Compound  Space group  System  measured  Theory  Remark  Result
cubic sodium hydride  Fm-3m, #225  +2.4% [001] uniaxial strain, lateral dimensions fixed  -  DFT (LDA)  doubtful  harmonic mean of the directional hole effective masses 1.354 mₑ
tetragonal intermetallic Sc2V2IrCu  P4/mmm, #123  -  -  r2SCAN+rVV10  -  near-Fermi-level density of states (DOS, window half-width ≈ 0.2 eV) 0.690 states/eV per atom
Ga3TeS2  -  isolated sheet, uniaxial strain ε_yy = +0.75%, y in-plane and ⊥ shortest lattice vector  -  DFT (PBE)  -  in-plane lateral strain -0.177 %
orthorhombic ordered Ge0.625Si0.375  Pmm2, #25  +0.75% [100] uniaxial strain  -  GFN1-xTB (tight binding)  -  ΔE vs. the undeformed cell 0.417 meV per atom; axial stress under uniaxial loading (tensile positive) 0.752 GPa
orthorhombic intermetallic W2Al3  Fmmm, #69  -  -  DFT (PBE)  -  cell parameter a 3.339 Å; lattice parameter b 4.354 Å; lattice constant c 21.50 Å; mass density 9.534 g cm⁻³; mean NN distance 2.694 Å
monoclinic mercury zinc selenide (HgZn5Se6)  Pm, #6  -  -  DFT (PBEsol)  -  average volume per atom 23 Å³/atom
orthorhombic potassium scandium titanium oxide (KScTi2O6)  Pmm2, #25  pressurized to 15 GPa  -  SevenNet-l3i5 (machine-learned potential)  -  average volume per atom 11 Å³/atom
monoclinic Li2SO3  Cc, #9  -  -  MACE-MPA-0 (machine-learned potential)  -  B_0 53 GPa
cubic Ti3CoCGe2  Fd-3m, #227  -  -  DFT (PBE)  -  average volume per atom 13 Å³/atom
MgZnO2  Pmn21  -1% biaxial strain in the (001) plane  -  DFT (PBEsol)  -  static dielectric constant 7
monoclinic ordered SnGe0.5Si1.5N4  Pm, #6  biaxially strained by +1% in the (001) plane  -  HSE06@PBE  -  theoretical direct band gap 3.406 eV
PdCd2  I4/mcm  -  -  DFT (PBEsol)  without LO-TO splitting  highest phonon wavenumber at q = 0 (without LO–TO splitting) 217 cm⁻¹
tetragonal europium indium silicide (EuIn2Si2)  P4mm, #99  -1.2% [001] uniaxial strain  -  DFT (PBEsol)  -  average volume per atom 27 Å³/atom
rhombohedral ordered In0.5Sc0.5N  R3m, #160  -  -  DFT (PBEsol)  -  average volume per atom 15 Å³/atom
TiW  Pm-3m  -2.4% uniaxial strain along [111]  -  DFT (r2SCAN)  -  lowest optical-branch frequency at the BZ center (negative for an imaginary mode) 247.4 cm⁻¹
monoclinic ordered In0.5Ga0.25Al0.25P  Pm, #6  -  -  PET-OMAD-S (machine-learned potential)  -  average volume per atom 23 Å³/atom
Ti3Mo3C2N4  P-3m1  on the lattice of Hf3Mo3C2N4  -  DFT (r2SCAN)  -  near-Fermi-level density of states (DOS, window half-width ≈ 0.4 eV) 0.492 states/eV per atom
trigonal ordered Mg0.25Zn0.75O  P3m1, #156  -  Mg0.25Zn0.75O (alloy, wurtzite, P63mc): band gap 3.8 eV (film, 300 K, optical absorption)  AM05  -  theoretical bandgap 1.4 eV
tetragonal lead titanium tin oxide (Pb2TiSnO6)  I4mm, #107  biaxially strained by +1.6% in the (001) plane  -  MACE-MPA-0 (machine-learned potential)  -  average volume per atom 14 Å³/atom
ordered In0.75Ga0.25Se0.75S0.25  -  isolated sheet, biaxial in-plane strain ε = +0.75%  -  DFT (r2SCAN)  without LO-TO splitting  highest phonon wavenumber at q = 0 (without LO–TO splitting) 294 cm⁻¹
tetragonal intermetallic TaMoCo6  P4/mmm, #123  pressurized to 5 GPa  -  PET-OMat-S (machine-learned potential)  -  average volume per atom 12 Å³/atom
orthorhombic yttrium trifluoride  Pnma, #62  (001)-plane biaxial strain: +4.5%, cell clamped out of plane  -  PET-OMAD-S (machine-learned potential)  doubtful: it relaxed to a cell whose proportions differ from the given one's by over 8%  ΔE vs. the undeformed cell 41.27 meV per atom; mean in-plane stress σ_∥ (positive = tensile) 11.03 GPa
hexagonal zinc(II) sulfide  P6_3/mmc, #194  -  ZnS (zincblende, F-43m): band gap 3.8 eV (direct)  hybrid DFT (HSE06)  -  theoretical bandgap 1.5 eV
hexagonal cadmium selenide  -  -  shear modulus 15.29 GPa (polycrystal, 295 K, from pulse-echo speeds of sound), Young's modulus 50 GPa, C11 74 GPa (hexagonal, class 6mm), C12 45.16 GPa (hexagonal, single crystal, 298 K), C13 39.3 GPa (hexagonal, single crystal, constant electric field)  DFT (LDA)  -  VRH shear modulus G 15.04 GPa; Hill-averaged Young's modulus 41.53 GPa; elastic stiffness c11 79.19 GPa; elastic stiffness c12 51.16 GPa; elastic stiffness c13 43.41 GPa
trigonal tellurium  -  -0.75% [11-20] uniaxial strain  -  DFT (PBEsol)  -  ΔE vs. the undeformed cell 0.201 meV per atom; axial stress under uniaxial loading (tensile positive) -0.244 GPa
Sn2GeSi5  P-42m  -  -  SCAN  -  theoretical bandgap 0.4 eV
zinc-blende aluminium phosphide  F-43m, #216  (110)-plane biaxial strain: -3%, cell clamped out of plane  -  DFT (PBE)  -  ΔE vs. the undeformed cell 25.21 meV per atom; mean in-plane stress σ_∥ (positive = tensile) -6.757 GPa
orthorhombic GeHfO3  Amm2, #38  -  -  DFT (r2SCAN)  -  conduction-band effective mass 0.56 mₑ
monoclinic ordered Sn0.5Si0.5O2  Cc, #9  +2.4% [010] uniaxial strain, lateral dimensions fixed  -  MACE-MPA-0+D3(BJ) (machine-learned potential)  -  ΔE vs. the undeformed cell 1.449 meV per atom; axial stress under uniaxial loading (tensile positive) 1.163 GPa
tetragonal Hf2TiSiO8  I-4m2, #119  applied [110]–[001] shear of +2.4%  -  DFT (PBE)  -  harmonic mean of the directional hole effective masses 4.235 mₑ
TiTaS2Te2  -  sheet  -  DFT (PBE)  -  near-Fermi-level density of states (DOS, window half-width ≈ 0.2 eV) 0.588 states/eV per atom
tetragonal strontium zirconium hafnium oxide (Sr3Zr2HfO9)  P4/mmm, #123  -  -  DFT (PBE)  -  average volume per atom 14 Å³/atom